DFT results

Fe (Fm-3m, no. 225) was studied in PBEsol (remark: doubtful), where its volume per atom equals 9.9 A^3/atom. Measurements on it find a volume of 11.58 Å³/atom (diffraction). Mg<sub>3</sub>LuSc<sub>2</sub>N<sub>3</sub>O<sub>3</sub> (C2/m, no. 12) was studied in PBEsol, where its volume per atom equals 10.9 A^3/atom. Within r²SCAN+rVV10, Mo<sub>2</sub>WPt<sub>6</sub>Cu<sub>3</sub> (Cmmm, no. 65) is found to have a volume per atom of 14.2 A^3/atom. Within AM05, TeSeO4 (C2221) is found to have a volume per atom of 14.5 A^3/atom. When TeSeO4 (P1) is measured, the volume is 15.14 Å³/atom (diffraction). Within r²SCAN, C49 HfGe<sub>2</sub> is found to have a volume per atom of 17.8 A^3/atom. In the lab, HfGe2 (Cmcm) shows a volume of 18.03 Å³/atom (diffraction). BaPbCr2O8 (I-4) was studied in r²SCAN, where its volume per atom equals 14.9 A^3/atom. Within GFN1-xTB (tight binding), Ga3AlPAs3 (Pmm2) is found to have a volume per atom of 23.1 A^3/atom. Within PBEsol, ScNiZnAl (Imm2) is found to have a volume per atom of 14.4 A^3/atom. Hf<sub>2</sub>TiN (Immm, no. 71) was studied in PET-MAD-S 1.6 (machine-learned potential), where its volume per atom equals 16.2 A^3/atom. PbSnO3 (C2/m) was studied in r²SCAN, where its volume per atom equals 15.6 A^3/atom. As measured, PbSnO3 (Fd-3m) has a volume of 15.39 Å³/atom (diffraction). CdCu2O3 (P2/m) was studied in r²SCAN, where its volume per atom equals 11.7 A^3/atom. CaBSi (P-6m2, no. 187) was studied in PET-OMat-S (machine-learned potential), where its volume per atom equals 16.1 A^3/atom. Ta<sub>3</sub>Mo<sub>3</sub>C<sub>4</sub>N<sub>2</sub> (P2, no. 3) was studied in r²SCAN, where its volume per atom equals 10.7 A^3/atom. Ba6Sn3AlIn2 (Cm) was studied in PBEsol, where its volume per atom equals 43.5 A^3/atom. YSc<sub>2</sub>WHf<sub>3</sub>N<sub>8</sub> (C2/m, no. 12) was studied in MACE-MPA-0 (machine-learned potential), where its volume per atom equals 12.4 A^3/atom. Rb<sub>4</sub>KF<sub>5</sub> (I4/mmm, no. 139) was studied in r²SCAN+SOC, where its volume per atom equals 21.7 A^3/atom.